DFT results

crystal & space group & system & method & volume [Å³ per atom] & observed \\
\hline
tetragonal GaLa$_2$MgN & P4/mmm & - & DFT-PBEsol & 22.0 & - \\
tetragonal ordered Mg$_{0.5}$Zn$_{0.5}$Te & P$\bar{4}$m2 & 4 + 4 superlattice & PET-OMAD-S (machine-learned potential) & 30.5 & - \\
monoclinic PtS$_2$SeSn & C2/m & -1.5% biaxial strain in the (010) plane & optB88-vdW & 24.9 & - \\
cubic Ga$_2$RhRu & Fm$\bar{3}$m & - & DFT-PBEsol & 13.3 & - \\
hexagonal MoP (molybdenum phosphide) & P$\bar{6}$m2 & - & HISS & 13.9 & volume = 14.35 Å³/atom (diffraction) \\
tetragonal NbRu$_4$Ti$_3$ & P4/mmm & - & DFT (r2SCAN) & 14.7 & - \\
tetragonal BiO$_8$V$_2$Y & I$\bar{4}$m2 & - & rev-vdW-DF2+U & 14.1 & - \\
ZnGePAs & R3m & - & PET-OMAD-S (machine-learned potential) & 21.1 & - \\